Calculated properties

r²SCAN+rVV10 on rescaled r²SCAN geometries gives hydrogen at an interstitial site (H$_{\mathrm{i}}$) in NiSi (space group Pnma, orthorhombic) (another low site, H next to 2 Ni and 2 Si, 1.58 Å from the nearest ideal Ni site) (remark: not checked against measurements) a ΔE without ZPE vs. the lowest-energy r2SCAN site (H next to 3 Ni and 2 Si) of 0.26 eV.
rev-vdW-DF2 predicts that orthorhombic WO2 (space group Pnma) has a mean atomic volume of 11 Å³/atom. Experiment gives WO2 (P21/c) a volume of 11.09 Å³/atom (diffraction).
r²SCAN+rVV10 predicts that orthorhombic (oIII, Pca2_1) HfO$_2$ with 1.56% of its oxygen sites left vacant without charge compensation (clamped to the polar phase's (111) plane at 0% biaxial strain, in its own lowest orientation, Hf32O63 cell) has a CN_eff(Hf) of 6.7, a mean bond length around Hf of 2.130 Å, a CN_eff(O) of 3.4 and a mean bond length around O of 2.129 Å.
r2SCAN meta-GGA predicts that Pca2₁ Hf$_{0.5}$Zr$_{0.5}$O$_2$ with 12.5% Y on cation sites, compensated by vacancies on 3.12% of O sites (stress-free, one quasi-random Hf14Zr14Y4O62 cell) (remark: not checked against measurements) has an orientationally averaged ε$_∞$ of 4.70.
HSE06 ΔSCF on r²SCAN+rVV10 geometries predicts that a Cl atom (bonded to Al; accepting an H bond from O) of intact adsorbed AlMe2Cl on Si(100)-(2×1):H,OH with one of each on every dimer and all OH along the same edge of the row (coverage 0.85 per nm²) (remark: not checked against measurements) has a core-level Cl 2p3/2 binding-energy shift (relative to Cl bonded to Al in gaseous AlMe2Cl) of -2.19 eV.
ωB97M-V/SMD//B3LYP-D4 predicts that Ga–O bond cleavage in GaF$_2$(H$_2$O)-OGa(OH)$_2$(H$_2$O) (a cluster model of Ga$_2$O$_3$) by H$_3$PO$_4$ in aqueous solution (3 further explicit waters, etchant at 1 mol/L, a path on which the metal first binds the new group) (remark: this method missed its lab check; the metal has fewer neighbors than in many solids, so may react far more easily than its film; the metal may hold too few waters; ωB97M-V's barriers on metals are below measured ones; forms with a further bridge, which can be much lower, were left out) has an overall free-energy barrier ΔG‡ (25 °C, largest climb from the reactants or any earlier minimum) of 43.6 kJ mol⁻¹ and a log10 of the Eyring rate constant per bond (s⁻¹) at 25 °C and 1 M etchant of 5.2.
HSE06 hybrid DFT gives zinc at an interstitial site (Zn$_{\mathrm{i}}$) in Ge-I (with the pure elements as reservoirs) (remark: an unsure finite-size correction; a lower state may be missing; not checked against measurements) a formation energy with the Fermi level at midgap of 2.62 eV, a most stable charge state with the Fermi level at midgap of 1 e, a defect formation energy of the +2 charge state for E$_F$ at the valence band edge of 2.13 eV, a defect formation energy of the +1 charge state for E$_F$ at the valence band edge of 2.24 eV and a defect formation energy of the 0 charge state for E$_F$ at the valence band edge of 2.71 eV.
optB86b-vdW on r²SCAN geometries gives vacancy-mediated chromium diffusion in Al$_3$Sc (space group Pm-3m, cubic) (on Al's site, paired with a vacancy of Al) (remark: the same calculation in r2SCAN missed its lab check) an E$_a$ for diffusion at constant c$_v$ of 1.28 eV.